DFT results

PBEsol predicts that cubic CdRa2SeO6 (space group Fm-3m, #225) (on the lattice of Ra2ZnSeO6) (remark: without LO-TO splitting) has a highest phonon wavenumber at q = 0 (without LO–TO splitting) of 684 cm⁻¹.
PBEsol gives HgPb2Br4 (space group C2/m) a calculated minimum direct band gap of 1.234 eV.
LDA predicts that Si2ClF5 (space group I4mm) (remark: doubtful: it relaxed to a cell whose proportions differ from the given one's by over 8%) has a volume of 17.7 Å3/atom.
HSE06 predicts that Mg6SeTe5 (space group R3) (+2% biaxial strain in the (10-10) plane) (remark: without LO-TO splitting) has a highest phonon wavenumber at q = 0 (without LO–TO splitting) of 270 cm⁻¹.
WC gives trigonal InNaS2 (space group P-3m1, #164) a lowest optical phonon frequency at Γ (imaginary shown as negative) of 115.3 cm⁻¹.
HSE06+D3(BJ) gives 3R-NbSe2 (space group R3m) a density of electronic states g(E) within roughly 0.2 eV on either side of the Fermi level of 0.676 states/eV per atom and a mean magnitude of the group velocity on the Fermi surface of 3.356 10⁵ m/s.
G0W0+BSE predicts that orthorhombic SnZrO4 (space group Cmmm, #65) (1 + 1 superlattice) has a refractive index at λ = 589 nm from the Bethe–Salpeter equation of 2.099.
r²SCAN gives tetragonal Pt2HfMgSr (space group I-4m2, #119) a calculated band gap Eg of 0.00 eV.
SevenNet-l3i5 (machine-learned potential) gives monoclinic HgPdTl2Br6 (space group C2/m, #12) a bulk modulus of 6 GPa.
PBEsol predicts that ferroelectric NbLiO3 (-1% biaxial strain in the (0001) plane) has a calculated band gap Eg of 3.51 eV. Measurements on unstrained NbLiO3 (R3c) find an optical gap of 3.7 eV (298 K).
r2SCAN0 predicts that rhombohedral B5PAs3Sb (space group R3m, #160) has a calculated band gap Eg of 1.96 eV.
PBEsol gives trigonal Al2InN3 (space group P3m1, #156) (+2.25% biaxial strain in the (10-10) plane) an energy relative to the unstrained structure of 12.59 meV/atom and a half-trace of the in-plane stress tensor (compression negative) of 7.291 GPa.
MACE-MPA-0 (machine-learned potential) gives rhombohedral Ga2Zn2O5 (space group R3m, #160) (+3% biaxial strain in the (10-10) plane) (remark: without LO-TO splitting) a highest phonon wavenumber at q = 0 (without LO–TO splitting) of 628 cm⁻¹.
r²SCAN gives tetragonal TaV2Si2 (space group P4/mbm, #127) an enthalpy of formation of -0.53 eV atom⁻¹.
PBEsol predicts that tetragonal ZnAuCd2Ba (space group I4mm, #107) has a bulk modulus of 54 GPa.
PBEsol gives orthorhombic CuIrTi (space group Cmcm, #63) (at 5 GPa) (remark: without LO-TO splitting) a highest phonon wavenumber at q = 0 (without LO–TO splitting) of 299 cm⁻¹.
r²SCAN gives SrPd2SnP (space group I4mm) a D_calc of 7.255 g/cm3, a mean distance to the closest neighbouring atom of 2.667 Å, a cell length a of 4.456 Å, a lattice parameter c of 10.38 Å and an average nearest-neighbor distance at the 5-coordinate Sn site of 2.667 Å.
HSE06 gives tetragonal ordered In0.25Ga0.5Al0.25 (space group P4/mmm, #123) (remark: doubtful: it relaxed to a cell whose proportions differ from the given one's by over 8%) a density of electronic states g(E) within roughly 0.2 eV on either side of the Fermi level of 0.305 states/eV per atom and a mean magnitude of the group velocity on the Fermi surface of 15.52 10⁵ m/s.
BEEF-vdW predicts that rhombohedral PbCdTe2 (space group R3m, #160) has a hole effective mass (harmonic mean over directions) of 0.618 m0.
vdW-DF2 predicts that cubic Sc2CuPd (space group Fm-3m, #225) has an enthalpy of formation of -0.63 eV atom⁻¹.
CHGNet 0.3.0 (machine-learned potential) predicts that rhombohedral GaInPAs (space group R3m, #160) (-4.5% biaxial strain in the (0001) plane, other dimensions held) has an energy relative to the unstrained structure of 38.86 meV/atom and a half-trace of the in-plane stress tensor (compression negative) of -6.737 GPa.
PBEsol predicts that orthorhombic Nb3TaAsP3 (space group Pmm2, #25) has a lowest optical phonon frequency at Γ (imaginary shown as negative) of 85.08 cm⁻¹.
PET-OMAD-S+D3(BJ) (machine-learned potential) predicts that hexagonal YHBrI (space group P63mc, #186) (+2% uniaxial strain along [0001]) has a volume of 22.6 Å3/atom.
r2SCAN+rVV10 gives trigonal TiZrS2Se2 (space group P3m1, #156) a volume of 22.8 Å3/atom.
MS1 predicts that tetragonal NiPt2CoFe2 (space group P4mm, #99) has a density of electronic states g(E) within roughly 0.2 eV on either side of the Fermi level of 0.721 states/eV per atom, a spin polarization near EF of -52.38 % and a highest spin moment of any atom of 3.146 μB.
LDA gives MnPd2In (space group Fm-3m) (remark: without LO-TO splitting) a highest phonon wavenumber at q = 0 (without LO–TO splitting) of 195 cm⁻¹.
r²SCAN predicts that MgSnAsSb (space group R3m) has a volume of 30.9 Å3/atom.
SOGGA11 predicts that LiBaAlSb2 (space group I-4m2) has a hole effective mass (harmonic mean over directions) of 0.396 m0.
HSE06 gives monoclinic Li2RbCs3P2 (space group Pm, #6) (-1.5% uniaxial strain along [100]) a calculated band gap Eg of 1.61 eV.
r²SCAN predicts that Mn3HgTe4 (space group P1) (+3% uniaxial strain along [010]) has a volume of 32.7 Å3/atom.
r²SCAN gives rhombohedral CdAuNiSr (space group R3m, #160) a volume of 23.4 Å3/atom.
PBEsol predicts that orthorhombic AlYO3 (space group Imma, #74) (-2% uniaxial strain along [100]) has a lowest optical phonon frequency at Γ (imaginary shown as negative) of 111.3 cm⁻¹, a mean electronic dielectric constant ε∞ of 4.266 and a mean long-wavelength refractive index of 2.065. Experiment gives unstrained AlYO3 (orthorhombic distorted perovskite (Pbnm), Pnma) an electronic permittivity of 3.625 (single crystal, along b, 300 K, spectroscopic ellipsometry). Experiment gives unstrained AlYO3 (orthorhombic, Pnma) a refractive index of 1.938 (single crystal, at 589 nm, birefringent).